{"compound": "NbWS3Se", "space_group": "C2/m", "method": "PBE+D3(BJ)", "lattice constant a [angstrom]": 24.94, "b lattice parameter [angstrom]": 3.259, "lattice constant c [angstrom]": 5.648, "density ρ [g/cm³]": 6.699, "mean nearest-neighbour distance [angstrom]": 2.441, "β (conventional cell) [degrees]": 102.7}
{"compound": "Ga2AlP3", "space_group": "P3m1", "system": "Sn substituting for Ga (site 1 of 2), 1 in 8", "method": "GGA-PBEsol", "lattice constant a [angstrom]": 3.886, "lattice constant c [angstrom]": 9.464, "mean distance between the dopant and its 4 nearest neighbours [angstrom]": 2.526, "per-atom volume change ΔV/V0 [%]": 2.005}
{"compound": "In2PAs", "space_group": "Pmm2", "method": "GGA-PBEsol", "lattice constant a [angstrom]": 4.234, "b lattice parameter [angstrom]": 4.234, "lattice constant c [angstrom]": 17.92}
{"compound": "cadmium arsenide CdAs", "space_group": "Pbca", "method": "GGA-PBE", "lattice constant a [angstrom]": 6.106, "b lattice parameter [angstrom]": 7.937, "lattice constant c [angstrom]": 8.170, "density ρ [g/cm³]": 6.285, "mean nearest-neighbour distance [angstrom]": 2.577, "separation of the closest pair of atoms [angstrom]": 2.476, "experiment": "a = 5.993, b = 7.819, c = 8.011 Å (powder, X-ray diffraction, on the paper's own axes), density = 6.63 g/cm³ (orthorhombic)"}
{"compound": "Al4CO4", "space_group": "Cmc2_1", "method": "GGA-PBEsol", "lattice constant a [angstrom]": 5.762, "b lattice parameter [angstrom]": 8.551, "lattice constant c [angstrom]": 9.122, "experiment": "a = 5.76, b = 8.537, c = 9.121 Å (diffraction, on the paper's own axes)"}
{"compound": "Y2TaNbO8", "space_group": "P2", "system": "N substituting for O (site 3 of 4), 12.5% N", "method": "r²SCAN", "lattice constant a [angstrom]": 5.068, "b lattice parameter [angstrom]": 5.427, "lattice constant c [angstrom]": 5.472, "average distance from the dopant site to its nearest neighbor [angstrom]": 1.978, "per-atom volume change ΔV/V0 [%]": 1.647}
{"compound": "Mg2NiZnSn2 intermetallic", "space_group": "R3m", "method": "GGA-PBEsol", "lattice constant a [angstrom]": 4.366, "lattice constant c [angstrom]": 21.56, "density ρ [g/cm³]": 5.741, "mean nearest-neighbour distance [angstrom]": 2.612, "separation of the closest pair of atoms [angstrom]": 2.555}
{"compound": "Nb2CN", "space_group": "R-3m", "method": "GGA-PBEsol", "lattice constant a [angstrom]": 3.128, "lattice constant c [angstrom]": 15.33, "density ρ [g/cm³]": 8.124, "mean nearest-neighbour distance [angstrom]": 2.187, "separation of the closest pair of atoms [angstrom]": 2.162}
{"compound": "NiCu2 intermetallic", "space_group": "Fm-3m", "method": "GGA-PBEsol", "lattice constant a [angstrom]": 5.404, "density ρ [g/cm³]": 7.821, "mean nearest-neighbour distance [angstrom]": 2.340, "separation of the closest pair of atoms [angstrom]": 2.340}
{"compound": "ordered CdS0.5Se0.5", "space_group": "R-3m", "system": "As(S) center, substitution level 1/7", "method": "GGA-PBEsol", "lattice constant a [angstrom]": 3.926, "lattice constant c [angstrom]": 19.07, "mean distance between the dopant and its 6 nearest neighbours [angstrom]": 2.750, "per-atom volume change ΔV/V0 [%]": 0.799}
{"compound": "Ta3NbN4", "space_group": "Pm", "method": "GGA-PBE", "lattice constant a [angstrom]": 5.657, "b lattice parameter [angstrom]": 3.204, "lattice constant c [angstrom]": 5.749, "β (conventional cell) [degrees]": 90.75}
{"compound": "ordered MoSe1.5Te0.5", "space_group": "P3m1", "system": "N(Se) center (site 3 of 3), -1.5% (0001) epitaxial strain, dopant fraction 1/12", "method": "PBE+D3(BJ)", "lattice constant a [angstrom]": 3.281, "lattice constant c [angstrom]": 13.01, "mean distance between the dopant and its 3 nearest neighbours [angstrom]": 1.977, "per-atom volume change ΔV/V0 [%]": -0.303}
{"compound": "FeCoSn2 intermetallic", "space_group": "P6/mmm", "method": "GGA-PBE", "lattice constant a [angstrom]": 5.295, "lattice constant c [angstrom]": 8.733, "density ρ [g/cm³]": 8.275, "mean nearest-neighbour distance [angstrom]": 2.622, "average nearest-neighbor distance around Co (CN = 10) [angstrom]": 2.630}
{"compound": "iron antimonide FeSb", "space_group": "Cmcm", "method": "GGA-PBEsol", "lattice constant a [angstrom]": 3.965, "b lattice parameter [angstrom]": 6.816, "lattice constant c [angstrom]": 4.974}
{"compound": "YNb6Sn6 intermetallic", "space_group": "P6/mmm", "system": "Al(Sn) center (site 2 of 3), with 16.7% aluminum", "method": "GGA-PBE", "lattice constant a [angstrom]": 5.765, "lattice constant c [angstrom]": 9.593, "mean distance between the dopant and its 6 nearest neighbours [angstrom]": 2.888, "per-atom volume change ΔV/V0 [%]": -1.245}
{"compound": "titanium tantalum carbide TiTaC2", "space_group": "P2/m", "method": "r²SCAN", "lattice constant a [angstrom]": 5.391, "b lattice parameter [angstrom]": 3.118, "lattice constant c [angstrom]": 7.631, "density ρ [g/cm³]": 9.819, "mean nearest-neighbour distance [angstrom]": 2.177, "β (conventional cell) [degrees]": 90.06}
{"compound": "WSiC2", "space_group": "R3m", "system": "Ga substituting for Si, 25% Ga", "method": "r²SCAN", "lattice constant a [angstrom]": 3.149, "lattice constant c [angstrom]": 16.66, "mean distance between the dopant and its 4 nearest neighbours [angstrom]": 2.038, "per-atom volume change ΔV/V0 [%]": 2.480}
{"compound": "lithium osmium oxide LiOsO3", "space_group": "R-3c", "method": "GGA-PBEsol", "lattice constant a [angstrom]": 5.092, "lattice constant c [angstrom]": 13.00, "density ρ [g/cm³]": 8.368, "mean nearest-neighbour distance [angstrom]": 1.910, "separation of the closest pair of atoms [angstrom]": 1.903, "experiment": "a = 5.07, c = 13.224 Å (centrosymmetric R-3c, 300 K, neutron diffraction)"}
{"compound": "HfTiSn2S8", "space_group": "P1", "method": "PBE+D3(BJ)", "lattice constant a [angstrom]": 3.574, "b lattice parameter [angstrom]": 6.302, "lattice constant c [angstrom]": 12.03}
{"compound": "Ga3As2Sb", "space_group": "P3m1", "method": "r²SCAN", "lattice constant a [angstrom]": 4.125, "lattice constant c [angstrom]": 10.10}
{"compound": "barium sulfide BaS2", "space_group": "Cmcm", "method": "GGA-PBEsol", "lattice constant a [angstrom]": 5.283, "b lattice parameter [angstrom]": 11.53, "lattice constant c [angstrom]": 5.980, "density ρ [g/cm³]": 3.672, "mean nearest-neighbour distance [angstrom]": 2.475, "separation of the closest pair of atoms [angstrom]": 2.127, "experiment": "BaS2 (YbS2 type, C2/c): density = 3.84 g/cm³ (single crystal, X-ray density, X-ray diffraction)"}
{"compound": "MgAg3 intermetallic", "space_group": "I4/mmm", "method": "GGA-PBEsol", "lattice constant a [angstrom]": 4.068, "lattice constant c [angstrom]": 8.196, "density ρ [g/cm³]": 8.521, "mean nearest-neighbour distance [angstrom]": 2.876, "separation of the closest pair of atoms [angstrom]": 2.876}
{"compound": "scandium indium aluminum oxide ScIn2AlO6", "space_group": "R3", "system": "Zn(In) center (site 2 of 2), with 25% zinc", "method": "GGA-PBEsol", "lattice constant a [angstrom]": 5.228, "lattice constant c [angstrom]": 13.98, "mean distance between the dopant and its 6 nearest neighbours [angstrom]": 2.151, "per-atom volume change ΔV/V0 [%]": -1.790}
{"compound": "SnPtTe4", "space_group": "P2/m", "method": "GGA-PBEsol", "lattice constant a [angstrom]": 5.395, "b lattice parameter [angstrom]": 4.130, "lattice constant c [angstrom]": 7.255}
{"compound": "MgCd4SSe4", "space_group": "Imm2", "method": "GGA-PBEsol", "lattice constant a [angstrom]": 4.257, "b lattice parameter [angstrom]": 4.260, "lattice constant c [angstrom]": 29.81}
{"compound": "mercury zinc telluride Hg2ZnTe3", "space_group": "C2", "system": "In(Hg) center, substitution level 1/8", "method": "GGA-PBE", "lattice constant a [angstrom]": 7.556, "b lattice parameter [angstrom]": 4.725, "lattice constant c [angstrom]": 10.47, "mean distance between the dopant and its 2 nearest neighbours [angstrom]": 2.901, "per-atom volume change ΔV/V0 [%]": -1.384}
{"compound": "potassium iodide KI", "space_group": "Fm-3m", "method": "GGA-PBEsol", "lattice constant a [angstrom]": 6.992, "density ρ [g/cm³]": 3.226, "mean nearest-neighbour distance [angstrom]": 3.496, "separation of the closest pair of atoms [angstrom]": 3.496, "experiment": "a = 7.066 Å, density = 3.12 g/cm³ (NaCl type)"}
{"compound": "tungsten molybdenum rhenium sulfide W2MoReS8", "space_group": "Pmm2", "method": "PBE+D3(BJ)", "lattice constant a [angstrom]": 3.144, "b lattice parameter [angstrom]": 12.07, "lattice constant c [angstrom]": 5.453, "density ρ [g/cm³]": 7.271, "mean nearest-neighbour distance [angstrom]": 2.396, "average nearest-neighbor distance around W (CN = 6) [angstrom]": 2.408}
{"compound": "scandium gallium aluminum nitride ScGaAlN3", "space_group": "P3m1", "method": "GGA-PBE", "lattice constant a [angstrom]": 3.284, "lattice constant c [angstrom]": 15.84}
{"compound": "rock-salt RbCl", "space_group": "Fm-3m", "method": "GGA-PBEsol", "lattice constant a [angstrom]": 6.544, "density ρ [g/cm³]": 2.866, "mean nearest-neighbour distance [angstrom]": 3.272, "separation of the closest pair of atoms [angstrom]": 3.272, "experiment": "a = 6.57 Å (NaCl structure), density = 2.818 g/cm³ (NaCl structure)"}
{"compound": "indium sulfide InS", "space_group": "P6_3/mmc", "method": "PBE+D3(BJ)", "lattice constant a [angstrom]": 3.878, "lattice constant c [angstrom]": 16.19, "density ρ [g/cm³]": 4.627, "mean nearest-neighbour distance [angstrom]": 2.533, "average interlayer spacing [angstrom]": 8.094, "experiment": "InS (Pnnm): density = 5.18 g/cm³"}
{"compound": "Ga4As3P", "space_group": "P-43m", "system": "Ge substituting for Ga, 1 in 16", "method": "GGA-PBE", "lattice constant a [angstrom]": 5.709, "mean distance between the dopant and its 4 nearest neighbours [angstrom]": 2.511, "per-atom volume change ΔV/V0 [%]": 1.145}